Simulation summary

CuFeSn2O6 (R3) | DFT-HSE06 | net magnetization 0.5 μB per atom
stannite-type copper manganese tin sulfide, +2.25% (001) biaxial strain, out-of-plane dimension fixed | DFT-PBEsol | net magnetization 0.6 μB per atom; vs measured: unstrained Cu2MnSnS4 (I-42m): saturation moment per atom = 0.5875 μB (in a saturating field, 1.4 K, vibrating-sample magnetometry)
CInSnV (P3m1, No. 156), pressurized to 1 GPa | DFT-r2SCAN | net magnetization 0.4 μB per atom
Fe7Pt8Ni (Cmmm) | DFT-PBE | net magnetization 1.5 μB per atom
FeIn2S4 (Fd-3m), spins ferromagnetic | HSE03 | net magnetization 0.6 μB per atom
FeSi-type manganese monosilicide | DFT (LDA) | net magnetization 0.4 μB per atom; vs measured: saturation moment per atom = 0.2 μB (below Curie temperature)
Ni2ReSn (Fm-3m), on the lattice of Ni2MnSn | DFT-PBEsol | net magnetization 0.3 μB per atom
AgAl2Co (P4/mmm, No. 123), magnetic moments reversed on every other (001) plane | DFT-PBEsol | net magnetization 0.0 μB per atom
AlCoCu2 (P-3m1, No. 164), -0.75% uniaxial deformation along [0001] | DFT-PBEsol | net magnetization 0.0 μB per atom
CoPd (P-6m2, No. 187), -2.4% uniaxial deformation along [11-20] | RPBE | net magnetization 1.1 μB per atom; vs measured: unstrained CoPd (phase not stated): saturation moment per atom = 1.16 μB
In2O3S3V2 (C2, No. 5), magnetic moments reversed on every other (010) plane | DFT-HSE06 | net magnetization 0.0 μB per atom
SrLuFe2O5 (Pmma) | DFT-r2SCAN | net magnetization 0.0 μB per atom